| Crystal | Space group | Case | Theory | Result | experiment |
|---|---|---|---|---|---|
| orthorhombic Ge2N2O | #36 | - | DFT (r2SCAN) | density 4.554 g/cm^3; mean distance to the closest neighbouring atom 1.784 Å; a-axis lattice constant 9.330 Å; unit cell dimension b 5.774 Å; c-axis length 5.124 Å; average bond length from Ge to its 4 closest atoms 1.811 Å | a = 9.312, b = 5.755, c = 5.105 Å (diffraction, on the paper's own axes) |
| CsRbK2Cd4As4 | C2/m | +2.4% uniaxial strain along [001] | DFT (r2SCAN) | lowest zone-center optical phonon frequency (negative if imaginary) 37.77 cm^-1 | - |
| monoclinic Sr2Pb3GeSb3As | #8 | - | DFT (r2SCAN) | average volume per atom 32 A^3/atom | - |
| tetragonal CoCu8 | #139 | - | DFT (r2SCAN) | electronic density of states near the Fermi level (within about 0.2 eV) 0.336 states/eV per atom; near-EF spin polarization -9.48 %; largest local spin magnetic moment μ_spin 1.861 μB | - |